Simulation summary

According to r²SCAN, the cobalt germanide Co2Ge3 [C2/c, #15] has an atomic volume of 14.7 Å^3/atom.
According to r2SCAN+rVV10, As2BiSe3Y6 [C2/m, #12] has an atomic volume of 25.2 Å^3/atom.
At the r²SCAN level, the V-Mo-Cr-Mn compound VMoCrMn [F-43m, #216] shows an atomic volume of 13.1 Å^3/atom.
According to r2SCAN+U, O9PuRb2Si3 [P6_3/m, #176] has an atomic volume of 15.8 Å^3/atom.
At the r²SCAN level, the Sc-Fe-Co compound Sc4FeCo3 [I4/mmm, #139] shows an atomic volume of 15.8 Å^3/atom.
At the r²SCAN level, the yttrium ruthenium germanide Y3Ru4Ge13 [Pm-3n, #223] shows an atomic volume of 18.2 Å^3/atom.
At the r2SCAN+rVV10 level, the silver rhodium telluride AgRh4Te8 [F-43m, #216] shows an atomic volume of 26.3 Å^3/atom.
At the r2SCAN+U level, CaCuNiF6 [P42nm] shows an atomic volume of 12.6 Å^3/atom.
According to r²SCAN, CPV3 [Pnma, #62] has an atomic volume of 11.1 Å^3/atom.
According to r²SCAN, ClP5Pu6 [C2/m, #12] has an atomic volume of 23.6 Å^3/atom.
At the r²SCAN level, AsC2GaHf4 [P-6m2, #187] shows an atomic volume of 16.0 Å^3/atom.
At the r²SCAN level, NaTl [P63/mmc] shows an atomic volume of 29.6 Å^3/atom. When NaTl (Fd-3m) is measured, the volume is 25.97 Å³/atom (diffraction).
According to r²SCAN, the zirconium platinum silicide Zr2PtSi [Amm2, #38] has an atomic volume of 18.8 Å^3/atom.
At the r²SCAN level, ordered Hf0.75Ti0.25Zn3 [P4/mmm, #123] shows an atomic volume of 15.7 Å^3/atom.
At the r²SCAN level, Ac2H4S2Sr [I4/mmm, #139] shows an atomic volume of 19.2 Å^3/atom.
According to r2SCAN+rVV10, InSb2Se6Tl3 [C2/m, #12] has an atomic volume of 27.7 Å^3/atom.